Computed values

Q: What does r²SCAN+rVV10 give for Cs<sub>2</sub>AgYBr<sub>6</sub> (space group Fm-3m)?
A: The volume is 34.7 Å³ per atom.

Task: estimate the r2SCAN result for L10 CuAu (space group P4/mmm).
Answer: volume 14.5 Å³ per atom
In the lab, it shows a volume of 14.39 Å³/atom (diffraction).

Task: estimate the r2SCAN result for perovskite LiNiH<sub>3</sub>.
Answer: volume 6.7 Å³ per atom

Task: estimate the r2SCAN result for half-Heusler lithium zinc antimonide.
Answer: volume 20.4 Å³ per atom

Task: estimate the r²SCAN+rVV10 result for Cs2AgYCl6 (space group Fm-3m).
Answer: volume 30.0 Å³ per atom

Task: estimate the r²SCAN+rVV10 result for K<sub>4</sub>CdP<sub>2</sub> (space group R-3m).
Answer: volume 35.4 Å³ per atom

Task: estimate the r²SCAN+rVV10 result for KSbSe<sub>2</sub> (space group C2/c).
Answer: volume 32.1 Å³ per atom
Measurements on KSbSe2 (P-1) find a volume of 30.48 Å³/atom (diffraction).

Q: What does r2SCAN give for antifluorite Li2Te (space group Fm-3m)?
A: The volume is 23.1 Å³ per atom.
Experiment gives it a volume of 22.93 Å³/atom (diffraction).